At the r2SCAN shifted to the HSE06 gap level, KNaZn2P2 (space group P-3m1) shows a static index of refraction (electronic only) of 2.68, an electronic dielectric constant of 7.21, a n at 589 nm of 3.09, a birefringence Δn at long wavelengths of 0.558, an optical anisotropy Δn (589 nm) of 0.812 and a lowest photon energy with direct absorption coefficient α_dir ≥ 1 μm⁻¹ of 1.85 eV.

At the r2SCAN shifted to the HSE06 gap + SOC level, RbBi3O4Cl2 (space group Amm2) shows a static index of refraction (electronic only) of 2.13, an electronic dielectric constant of 4.54, a n at 589 nm of 2.22, a birefringence Δn at long wavelengths of 0.179, an optical anisotropy Δn (589 nm) of 0.210 and a V-number of 17.

According to r2SCAN shifted to the HSE06 gap, ZnScNpO6 (space group P-31c) has a static index of refraction (electronic only) of 2.28, an electronic dielectric constant of 5.19, a n at 589 nm of 2.40, a birefringence Δn at long wavelengths of 0.117, an optical anisotropy Δn (589 nm) of 0.146 and a lowest photon energy with direct absorption coefficient α_dir ≥ 1 μm⁻¹ of 2.77 eV.

According to r2SCAN+rVV10 shifted to the HSE06 gap, vanadium(V) oxyfluoride (space group P1) has a static index of refraction (electronic only) of 1.85, an electronic dielectric constant of 3.43, a n at 589 nm of 1.90, a birefringence Δn at long wavelengths of 0.185, an optical anisotropy Δn (589 nm) of 0.196 and a V-number of 28.

According to r2SCAN shifted to the HSE06 gap + SOC, BaAcNpN4 (space group I4mm) has a static index of refraction (electronic only) of 3.02, an electronic dielectric constant of 9.10, a n at 589 nm of 3.16, a birefringence Δn at long wavelengths of 0.087, an optical anisotropy Δn (589 nm) of 0.199 and a lowest photon energy with direct absorption coefficient α_dir ≥ 1 μm⁻¹ of 1.23 eV.

At the r2SCAN+rVV10 shifted to the HSE06 gap level, C15H13FN2O (space group C2) shows a static index of refraction (electronic only) of 1.77, an electronic dielectric constant of 3.15, a n at 589 nm of 1.83, a birefringence Δn at long wavelengths of 0.121, an optical anisotropy Δn (589 nm) of 0.154 and a V-number of 20.

At the r2SCAN+rVV10 shifted to the HSE06 gap level, CsMnAmSe3 (space group Cmcm) shows a static index of refraction (electronic only) of 2.46, an electronic dielectric constant of 6.05, a n at 589 nm of 2.20, a birefringence Δn at long wavelengths of 0.588, an optical anisotropy Δn (589 nm) of 0.827 and a lowest photon energy with direct absorption coefficient α_dir ≥ 1 μm⁻¹ of 1.52 eV.

According to r2SCAN+rVV10 shifted to the HSE06 gap, BaTaNbS6 (space group P3) has a static index of refraction (electronic only) of 2.91, an electronic dielectric constant of 8.49, a n at 589 nm of 3.83, a birefringence Δn at long wavelengths of 0.211, an optical anisotropy Δn (589 nm) of 0.480 and a lowest photon energy with direct absorption coefficient α_dir ≥ 1 μm⁻¹ of 2.01 eV.

According to r2SCAN shifted to the HSE06 gap, ZnAlF5 (space group C2/c) has a static index of refraction (electronic only) of 1.41, an electronic dielectric constant of 2.00, a n at 589 nm of 1.42, a birefringence Δn at long wavelengths of 0.013, an optical anisotropy Δn (589 nm) of 0.013 and a V-number of 120.

According to r2SCAN shifted to the HSE06 gap, Tb3O2(SeO3)2Cl (space group Pnma) has a static index of refraction (electronic only) of 1.87, an electronic dielectric constant of 3.51, a n at 589 nm of 1.90, a birefringence Δn at long wavelengths of 0.049, an optical anisotropy Δn (589 nm) of 0.053 and a V-number of 43.

At the r2SCAN+rVV10 shifted to the HSE06 gap level, AgHgNpCl6 (space group P312) shows a static index of refraction (electronic only) of 2.09, an electronic dielectric constant of 4.39, a n at 589 nm of 2.56, a birefringence Δn at long wavelengths of 0.072, an optical anisotropy Δn (589 nm) of 0.267 and a lowest photon energy with direct absorption coefficient α_dir ≥ 1 μm⁻¹ of 1.72 eV.

At the r2SCAN shifted to the HSE06 gap level, K3La2NdO6 (space group C2/m) shows a static index of refraction (electronic only) of 1.84, an electronic dielectric constant of 3.37, a n at 589 nm of 1.87, a birefringence Δn at long wavelengths of 0.093, an optical anisotropy Δn (589 nm) of 0.101 and a V-number of 36.

At the r2SCAN+rVV10 shifted to the HSE06 gap level, CdHfCl6 (space group P-31c) shows a static index of refraction (electronic only) of 1.86, an electronic dielectric constant of 3.45, a n at 589 nm of 1.90, a birefringence Δn at long wavelengths of 0.031, an optical anisotropy Δn (589 nm) of 0.035 and a V-number of 30.

According to r2SCAN+rVV10 shifted to the HSE06 gap, Sr3SiCl2 (space group Immm) has a static index of refraction (electronic only) of 3.00, an electronic dielectric constant of 9.00, a n at 589 nm of 2.70, a birefringence Δn at long wavelengths of 0.529, an optical anisotropy Δn (589 nm) of 1.068 and a lowest photon energy with direct absorption coefficient α_dir ≥ 1 μm⁻¹ of 0.55 eV.

At the r2SCAN+U shifted to the HSE06 gap level, Ra2MnUO6 (space group Fm-3m) shows a static index of refraction (electronic only) of 2.12, an electronic dielectric constant of 4.49, a n at 589 nm of 2.19, a lowest photon energy with direct absorption coefficient α_dir ≥ 1 μm⁻¹ of 3.37 eV, a calculated offset of the absorption onset above the band gap of 0.86 eV and a lowest photon energy with direct absorption coefficient α_dir ≥ 10 μm⁻¹ of 4.11 eV.

In the lab, MgSe (phase not stated) shows a refractive index of 2.44 (at 589 nm). In the lab, MgSe (rock-salt, Fm-3m) shows an electronic permittivity of 5.95. According to r2SCAN+rVV10 shifted to the HSE06 gap, magnesium selenide (space group R3m) has a static index of refraction (electronic only) of 2.09, an electronic dielectric constant of 4.36, a n at 589 nm of 2.17, a birefringence Δn at long wavelengths of 0.011, an optical anisotropy Δn (589 nm) of 0.014 and a V-number of 19.

At the r2SCAN shifted to the HSE06 gap level, Cs2Pu3O8(SeO3)2 (space group P-1) shows a static index of refraction (electronic only) of 1.87, an electronic dielectric constant of 3.49, a n at 589 nm of 1.94, a birefringence Δn at long wavelengths of 0.098, an optical anisotropy Δn (589 nm) of 0.116 and a V-number of 11.

At the r2SCAN shifted to the HSE06 gap level, K6CdO4 (space group P63mc) shows a static index of refraction (electronic only) of 1.76, an electronic dielectric constant of 3.08, a n at 589 nm of 1.82, a birefringence Δn at long wavelengths of 0.004, an optical anisotropy Δn (589 nm) of 0.009 and a V-number of 13.

According to r2SCAN+rVV10 shifted to the HSE06 gap, RbIBr2 (space group P63/mmc) has a static index of refraction (electronic only) of 1.76, an electronic dielectric constant of 3.10, a n at 589 nm of 1.85, a birefringence Δn at long wavelengths of 0.677, an optical anisotropy Δn (589 nm) of 0.840 and a lowest photon energy with direct absorption coefficient α_dir ≥ 1 μm⁻¹ of 3.29 eV.

At the r2SCAN+rVV10 shifted to the HSE06 gap level, Cs4V2S7 (space group C2/m) shows a static index of refraction (electronic only) of 2.28, an electronic dielectric constant of 5.21, a n at 589 nm of 3.02, a birefringence Δn at long wavelengths of 0.058, an optical anisotropy Δn (589 nm) of 0.874 and a lowest photon energy with direct absorption coefficient α_dir ≥ 1 μm⁻¹ of 2.08 eV.

At the r2SCAN shifted to the HSE06 gap level, MgZr4O9 (space group C2/m) shows a static index of refraction (electronic only) of 2.06, an electronic dielectric constant of 4.23, a n at 589 nm of 2.10, a birefringence Δn at long wavelengths of 0.061, an optical anisotropy Δn (589 nm) of 0.066 and a V-number of 40.

At the r2SCAN shifted to the HSE06 gap level, cubic double perovskite Sr2InSbO6 shows a static index of refraction (electronic only) of 1.89, an electronic dielectric constant of 3.57, a n at 589 nm of 1.92, a V-number of 37, a lowest photon energy with direct absorption coefficient α_dir ≥ 1 μm⁻¹ of 4.09 eV and a calculated offset of the absorption onset above the band gap of 0.89 eV.

When Bi2Te3 (R-3m) is measured, the refractive index is 9.2 and the electronic permittivity is 85 (single crystal, in the basal plane, infrared optics). At the r2SCAN shifted to the HSE06 gap + SOC level, Bi2Te3 (space group C2/m) shows a static index of refraction (electronic only) of 5.39, an electronic dielectric constant of 29.1, a n at 589 nm of 4.67, a birefringence Δn at long wavelengths of 1.064, an optical anisotropy Δn (589 nm) of 1.278 and a lowest photon energy with direct absorption coefficient α_dir ≥ 1 μm⁻¹ of 0.45 eV.

According to r2SCAN+U shifted to the HSE06 gap, Li4CoFeO6 (space group P1) has a static index of refraction (electronic only) of 2.43, an electronic dielectric constant of 5.91, a n at 589 nm of 2.78, a birefringence Δn at long wavelengths of 0.444, an optical anisotropy Δn (589 nm) of 0.617 and a lowest photon energy with direct absorption coefficient α_dir ≥ 1 μm⁻¹ of 2.13 eV.